Simulation summary

Ti5Sb3 (Pnma, #62) by PBEsol => volume 18.4 Å³/atom; vs observed: volume = 19.00 Å³/atom (diffraction)
Ti2Al3C4 (P63/mmc) by r2SCAN => volume 10.8 Å³/atom
Sr3PdAs2 (Pnma), interstitial H by r2SCAN+rVV10, against HSE06's band edges => formation energy of interstitial H⁺ at the valence-band top 1.07 eV
GaInTeSe (P-6m2, #187) by r2SCAN => formation energy -0.56 eV/atom
Mg2Hg2CdSe5 (I-4m2) by HSE06 => calculated band gap 1.30 eV
triclinic WCuO4 by r2SCAN+U => volume 11.1 Å³/atom; vs observed: volume = 11.10 Å³/atom (diffraction)
Ga2MgLi (F-43m, #216) by r2SCAN+rVV10 => density 4.12 g/cm³, energy above competing phases 181 meV/atom, cohesive energy 2.47 eV/atom, states at Fermi level 0.44 per eV per atom
La3GaSi3 (Imm2) by r2SCAN => volume 24.5 Å³/atom
AlRh2Sc (Fm-3m, #225) by r2SCAN => formation energy -1.16 eV/atom
Be2MgP2 (P-3m1, #164) by r2SCAN+rVV10 => volume 14.2 Å³/atom
V2GaO4 (I41/amd, #141) by r2SCAN => shear modulus 76 GPa, Young's modulus 203 GPa
Nb2Se2S(10-1) surface (P21/m, #11) by r2SCAN+rVV10 => surface energy 0.32 J/m2
monoclinic Nb6C5, interstitial Ne by r2SCAN => binding energy of one added Ne atom -4.58 eV, volume that one added Ne atom takes up 11.7 Å³, change of the cell's net moment with one Ne atom added 0.00 μB
SnZnNa2O4 (Pc, #7) by r2SCAN+rVV10 => bulk modulus 69 GPa
BiMgK(001) surface (P4/nmm, #129) by RPBE (remark: relaxed again to a volume 10% larger than its try's) => adsorption energy of H by RPBE 1.30 eV
Ti4CaN6 (C2/m, #12) by r2SCAN => formation energy -1.52 eV/atom
Cu2CaS2 (P-3m1, #164) by r2SCAN (remark: no self-trapped carrier was found) => hole self-trapping energy 0.00 eV
IrGe (Pnma, #62) by r2SCAN, with the LDA for the positron => positron lifetime in the perfect crystal 144 ps
SnAg2Se2S (Cmc21, #36) by HSE06+D3 => volume 25.4 Å³/atom
GeO (P4/nmm, #129) by r2SCAN+rVV10 => net magnetic moment 0.00 μB/atom
TiLaGe (P4/nmm, #129) by r2SCAN => calculated band gap 0.00 eV
PdCa2O3 (Immm, #71) by r2SCAN => net magnetic moment 0.00 μB/atom
ZnTlPO4(101) surface (P21, #4) by r2SCAN => ionization energy 6.22 eV
SiO2(110) surface (C2/m, #12) by r2SCAN+rVV10 => surface energy 1.15 J/m2; vs observed: SiO2 (phase not stated): mean surface energy = 0.307 J/m² (silica)
Zr3Tc2Tl (P-3m1) by r2SCAN => density 9.70 g/cm³, energy above competing phases 77 meV/atom, cohesive energy 5.57 eV/atom, states at Fermi level 0.45 per eV per atom
ordered GaSb0.5P0.5 (R3m, #160) by r2SCAN+rVV10 => mean surface energy of the equilibrium shape 0.70 J/m², share of the equilibrium shape on its main form of face 46 %, flatness of the equilibrium shape 1, elongation of the equilibrium shape 1.12, sphericity of the equilibrium shape 0.93, formation energy of a 5 nm particle -0.135 eV per atom
InIBr (C2, #5) by an optimally tuned hybrid (PBE-based) => tuned share of exact exchange at short range 42.7 %, spread of the Wannier function that it's tuned on 2.22 Å²
SmCrTeO6 (P-31c) by r2SCAN+U (remark: 4f levels left out) => calculated least direct gap 3.32 eV, calculated band gap with spin-orbit coupling 3.19 eV
CaKCl3(100) surface (Pnma, #62) by r2SCAN+rVV10 => surface energy 0.41 J/m2
InRh7 (Fm-3m, #225) by r2SCAN, from the Fermi surface => mean plasma frequency 7.20 eV
Ti6C5 (C2/m, #12) by r2SCAN => formation energy -0.93 eV/atom
MgSiSb2 (I-42d, #122) by r2SCAN => calculated band gap 1.18 eV